At the MACE-MPA-0 (machine-learned potential) level, PbTe₃ [P4/nmm] shows a G_VRH of 11.73 GPa, a Hill-averaged Young's modulus of 31.90 GPa, a C11 of 55.30 GPa, a C12 of 43.08 GPa, a C13 of 17.80 GPa and a C33 of 74.51 GPa. At the EAM (force field) level, PdPt₅ [C2/m] shows a volume per atom of 15.0 Å^3/atom. At the PBEsol+DMFT level, TaNbVN3 [P3m1] (+1.5% biaxial strain in the (0001) plane) shows a maximum dynamically screened moment of a d shell in the paramagnetic state of 0.097 Bohr magnetons, a largest equal-time local magnetic moment of any d shell of 1.693 Bohr magnetons and a m*/m_band of 1.146. At the r2SCAN level, SbS₂H [R3m] shows an average DOS within approximately ±0.2 eV of the Fermi level of 0.626 states/eV per atom and a ⟨vF⟩ of 4.369 10⁵ m/s. At the PBEsol level, VSn₂PtSe₈ [P3m1] (+1.6% axial strain along [0001] at fixed cross-section) shows an average DOS within approximately ±0.4 eV of the Fermi level of 0.365 states/eV per atom, an electron spin polarization in an energy window around EF of 57.65 % and a maximum spin magnetic moment on a single atom of 1.913 Bohr magnetons. According to PET-MAD-S 1.6 (machine-learned potential), Ag₂HgSiS₂Te₂ [C2] has a G_VRH of 12.93 GPa, a Hill-averaged Young's modulus of 35.11 GPa, an isotropic Poisson ratio (VRH) of 0.358, a longitudinal sound velocity vl (polycrystalline) of 3.120 km s⁻¹, a shear sound speed (polycrystalline) of 1.468 km s⁻¹ and a Debye characteristic temperature from elastic data of 165.1 K. According to r2SCAN, PtFe₅ [C2/m] (magnetic ordering: ferromagnetic) has an average DOS within approximately ±0.2 eV of the Fermi level of 0.444 states/eV per atom, an electron spin polarization in an energy window around EF of -44.29 % and a maximum spin magnetic moment on a single atom of 3.009 Bohr magnetons. At the r2SCAN level, SnGe3O8 [C2/m] (+2% uniaxial strain along [100], other dimensions held) shows a mean nearest-neighbour (NN) spacing of 1.908 angstrom, a shortest Ge–neighbor distance in the first coordination shell of 1.882 angstrom and a longest Ge–neighbour distance in the first coordination sphere of 1.980 angstrom. According to r2SCAN, Hf₃Si₄C₇ [R3m] has a calculated lowest direct bandgap of 1.320 eV. According to r2SCAN, BiInO₃ [Pna2₁] ((100) in-plane biaxial strain of +0.75%) has a unit cell dimension a of 5.936 angstrom, a b of 5.680 angstrom, a cell parameter along the c axis of 8.479 angstrom, a ρ_calc of 8.639 g/cc, a mean nearest-neighbour (NN) spacing of 2.162 angstrom and a shortest O–neighbor distance in the first coordination shell of 2.146 angstrom. Measurements on BiInO3 (Pna21) find a = 5.955, b = 5.602, c = 8.386 Å (diffraction, on the paper's own axes). At the SCAN level, TiRh₄Al₅ [P4/mmm] shows an average DOS within approximately ±0.2 eV of the Fermi level of 0.319 states/eV per atom. At the PBEsol+SOC level, Ir3NiCu2 [P4mm] (on the lattice of Co3NiCu2) shows an average DOS within approximately ±0.2 eV of the Fermi level of 0.725 states/eV per atom. At the PBEsol level, PdF2-type NiF₂ [Pa3̄] (moments aligned in the same direction) shows a maximum spin magnetic moment on a single atom of 1.694 Bohr magnetons. Measurements on NiF2 (rutile, P42/mnm) find an ordered moment of 2 μB (for Ni). At the DSH level, orthorhombic perovskite CdSnO₃ shows a calculated lowest direct bandgap of 3.200 eV. Experiment gives CdSnO3 (Pnma) an optical gap of 3.0 eV (at an unstated temperature). At the PBEsol level, Nb₂AuAl [I4/mmm] (remark: without LO-TO splitting) shows an ω_max(Γ) of 317 cm⁻¹. According to r2SCAN, Y₆IrO₁₂ [R3̄] (under uniaxial strain of +1.5% in the [0001] direction) has a volume per atom of 13.6 Å^3/atom. According to TASK, C₁₂H₁₂N₂Te₂ [P1̄] has a calculated band gap Eg of 2.14 eV. According to PBEsol, TiPtAg₂ [P2₁/m] has an average DOS within approximately ±0.2 eV of the Fermi level of 0.576 states/eV per atom. At the HSE06 level, CsInMo₂O₈ [P3̄m1] shows a calculated band gap Eg of 5.87 eV. According to HSE03, Hg2SnGeP4 [I-4] has a volume per atom of 23.9 Å^3/atom. At the PBEsol level, Ti4ZnCd [Pmmn] shows a ΔHf of -0.12 eV atom⁻¹. According to HSE06, Y₂IrZn [P4/mmm] has an average DOS within approximately ±0.2 eV of the Fermi level of 0.529 states/eV per atom, a C11 of 73.58 GPa, a C12 of 119.6 GPa, a C13 of 60.56 GPa, a C33 of 90.99 GPa and a C44 of 47.90 GPa. At the LDA level, PbO [Pm3̄m] shows a volume per atom of 15.2 Å^3/atom. Measurements on PbO (P4/nmm) find a volume of 19.67 Å³/atom (182 K, diffraction). According to PBEsol, NaHgSe [C2/m] (under uniaxial strain of +1% in the [001] direction) has a calculated lowest direct bandgap of 1.209 eV.